Calculations on kieserite-type MgH2SeO5 (C2/c) (+1.5% uniaxial strain parallel to [010]) with PBE yield a lattice constant a of 6.956 Å, a unit-cell parameter b of 8.426 Å, a lattice parameter c of 7.726 Å, a mass per unit volume of 3.020 g/cc, a mean nearest-neighbour (NN) spacing of 1.488 Å and a shortest Se nearest-neighbour distance of 1.658 Å.
With PBEsol, we obtain for SnCd3Se2Te2 (C2/m) (fixed SnGe3Se2Te2 cell) a mean nearest-neighbour (NN) spacing of 2.836 Å and a mean Cd-site bond distance (CN = 6) of 2.897 Å.
Calculations on tetragonal TlInTe2 (I4/mcm) with r²SCAN yield an atomic volume of 34 Å3/atom. Measurements on it find a volume of 32.28 Å³/atom (diffraction).
With AM05+U, we obtain for Nd2PdO4 (I4/mmm) a magnetic moment per atom of 0.8 Bohr magnetons per atom.
With MACE-MPA-0 (machine-learned potential), we obtain for Mo2Si3C5 (P3m1) an atomic volume of 11 Å3/atom.
Calculations on YSc3Ga2N6 (Pmm2) with PBE yield an atomic volume of 12 Å3/atom.
With PBE, we obtain for cubic Sr2ZnMoO6 (-1% biaxial strain parallel to (110)) a mass per unit volume of 5.639 g/cc, a mean nearest-neighbour (NN) spacing of 2.110 Å, a shortest O nearest-neighbour distance of 1.914 Å, a maximum first-shell O–neighbour separation r_max of 2.085 Å and a strain component in the direction normal to (110) of 0.845 %.
With PBEsol, we obtain for Ti2VCN2 (C2/m) (Immm ordered phase) a DOS near EF (about ±0.4 eV) of 0.450 states/eV per atom.
Calculations on LiMgCr3O7 (P2_1/m) with PBE+U yield an atomic volume of 11 Å3/atom.
With GFN1-xTB (tight binding), we obtain for ordered InP0.6As0.4 (I-4m2) a frequency of the lowest Γ-point optical mode (negative values denote imaginary frequencies) of 30.35 cm^-1.
With PBE+D4, we obtain for Mg2Zn2Si4P3N5 (P1) (-1% uniaxial strain parallel to [100]) a calculated direct band gap of 1.919 eV.
With PBEsol, we obtain for Ni2InSb (Pmn2_1) ([001], [010] shear strain component = +1.8%) a ΔE vs. the undeformed cell of 0.943 meV atom⁻¹ and a shearing stress of 1.018 GPa.
With r²SCAN, we obtain for ordered CsCaCl1.5Br1.5 (Pmm2) a mass per unit volume of 3.336 g/cc, a mean nearest-neighbour (NN) spacing of 2.971 Å, a lattice constant a of 5.571 Å, a unit-cell parameter b of 7.859 Å, a lattice parameter c of 7.867 Å and a mean Ca-site bond distance (CN = 6) of 2.783 Å.
With LDA, we obtain for PbGeSe3 (Cm) a frequency of the lowest Γ-point optical mode (negative values denote imaginary frequencies) of -51.87 cm^-1.
With EAM (force field), we obtain for PtAl2 (P-3m1) (remark: doubtful: it relaxed to a cell whose proportions differ from the given one's by over 8%) a frequency of the lowest Γ-point optical mode (negative values denote imaginary frequencies) of 97.23 cm^-1.
Calculations on ordered Cd0.2Hg0.2Zn0.6S (R3m) with WC yield a harmonic average of the effective mass of holes over crystal directions of 0.355 m0.
With PBEsol, we obtain for ordered Mg0.5Zn0.5SnO3 (R3) (fixed CdZnSn2O6 cell) an electron band mass of 0.20 m0.
With PBE, we obtain for cubic BaF2 (Fm-3m) (-0.8% uniaxial strain along [111]) (remark: doubtful) an atomic volume of 20 Å3/atom. In the lab, unstrained BaF2 (Fm-3m) shows a volume of 19.86 Å³/atom (diffraction).
Calculations on ordered InP0.375As0.25Sb0.375 (Pm) (+1.5% biaxial strain parallel to (100)) with SevenNet-0 (machine-learned potential) yield a ΔE vs. the undeformed cell of 2.583 meV atom⁻¹ and a mean in-plane stress (negative in compression) of 0.890 GPa.
With PBE, we obtain for a two-dimensional crystal of WReS3Se a DOS near EF (about ±0.2 eV) of 0.478 states/eV per atom.
Calculations on NaCuSe (P4/nmm) (+2.4% uniaxial strain along [110]) with r²SCAN (remark: without LO-TO splitting) yield a highest Γ-point phonon frequency of 197 cm^-1.
Calculations on ordered NbAs0.75P0.25 (C2) (+0.8% biaxial strain parallel to (010)) with r²SCAN yield a lattice constant a of 4.887 Å, a unit-cell parameter b of 11.59 Å, a lattice parameter c of 4.888 Å, a mass per unit volume of 7.527 g/cc, a mean nearest-neighbour (NN) spacing of 2.593 Å and a shortest Nb nearest-neighbour distance of 2.564 Å.
With PBE, we obtain for NbCr3Rh2C (I-42d) a magnetic moment per atom of 0.0 Bohr magnetons per atom.
Calculations on PdRuCo4Pt2 (P2/m) with PBEsol yield a mean Ru-site bond distance (CN = 12) of 2.605 Å.
With LDA, we obtain for Mg2Cd4S3Se3 (P3m1) (at 2 GPa) a calculated direct band gap of 0.863 eV.
With HSE06@PBE, we obtain for magnesium germanium nitride (MgGeN2) (P3m1) (under 2 GPa) a calculated band gap of 1.6 eV. When MgGeN2 (Pna21) is measured, the band gap is 4.28 eV (film, optical transmittance).
Calculations on half-Heusler TiNiGe with PBEsol yield an atomic volume of 15 Å3/atom.
With PBE, we obtain for LiHgC12 (P6/mmm) (remark: without LO-TO splitting) a highest Γ-point phonon frequency of 1387 cm^-1.
With PET-OMat-S (machine-learned potential), we obtain for TiTaCo2Al8 (Imm2) a frequency of the lowest Γ-point optical mode (negative values denote imaginary frequencies) of 63.59 cm^-1.
Calculations on antimony trioxide (Sb2O3) (Fd-3m) (+1% biaxial strain parallel to (001)) with r2SCAN+D3(BJ) yield a calculated band gap of 3.4 eV. Measurements on unstrained Sb2O3 (senarmontite, Fd-3m) find a band gap of 4.2 eV.
With PBE, we obtain for ordered Ba0.5Sr0.5TiO3 (P4/mmm) (+1% uniaxial strain parallel to [110]) a mean ε_trans of -0.259 %.
Calculations on LiMgPtSn (F-43m) with PET-MAD-S 1.6 (machine-learned potential) yield an atomic volume of 17 Å3/atom. When LiMgPtSn (F-43m) is measured, the volume is 16.36 Å³/atom (diffraction).